First-principles data

GW (G0W0 from PBE) gives ScAuO2 in P63/mmc (+1% biaxial strain in the (0001) plane) a theoretical direct band gap of 2.978 eV.
PBEsol gives NiAs-type SnCu in P63/mmc (+2% biaxial strain in the (0001) plane) a volume per atom of 18.8 Å3/atom. Experimentally, unstrained SnCu (P63/mmc) has a volume of 19.33 Å³/atom (diffraction).
HSE03 gives NiZn8 in I4/mmm, no. 139 (at the lattice parameters of NiAg8) a mean density of states in a window of roughly ±0.2 eV centred on EF of 0.369 states/eV per atom.
r²SCAN predicts that MoZn6 in Fm-3m, no. 225 has a volume per atom of 15.8 Å3/atom.
PBEsol predicts that Ge5C in P2_1, no. 4 ([010] axis strained uniaxially by +1.5%) has a min. optical phonon freq. at Γ (imag. as negative) of 40.72 1/cm.
SevenNet-0 (machine-learned potential) predicts that MgSO4 in I-4, no. 82 (remark: without LO-TO splitting) has a highest Γ-point phonon frequency of 1091 1/cm. When MgSO4 (Pnma) is measured, the highest zone-centre phonon is 1256 cm⁻¹ (powder, Raman spectroscopy).
GFN1-xTB (tight binding) predicts that InGa3P3As in R3m (-1.5% biaxial strain in the (0001) plane, other dimensions held) has a min. optical phonon freq. at Γ (imag. as negative) of 30.88 1/cm.
mBEEF gives YTiNO2 in I2_12_12_1, no. 24 an E_form of -2.96 eV atom⁻¹.